Calculated properties

BaCdSbF (No. 129); r2SCAN+rVV10; calculated energy band gap: 0.6 eV
Mg₄As₂O₉ (No. 165); HSE06; calculated energy band gap: 5.5 eV
Gd₃YO₆ (No. 148); HSE06; calculated energy band gap: 5.5 eV
WCl4 (C2/m); rev-vdW-DF2; calculated energy band gap: 0.1 eV
PdSbAs (No. 198); r2SCAN; calculated energy band gap: 0.0 eV
Ca3Ti2O7 (Cmc21); HSE06; calculated energy band gap: 4.1 eV; vs measured: band gap = 3.94 eV (single crystal, 300 K, optical absorption)
Fe2CuGe2 (Pnma); r2SCAN; calculated energy band gap: 0.0 eV; vs measured: Fe2CuGe2 (Pmma): band gap = 0 eV (a metal, no gap)
SmV2O6(IO3) (Pbcm); HSE06 (remark: 4f levels left out); calculated energy band gap: 3.9 eV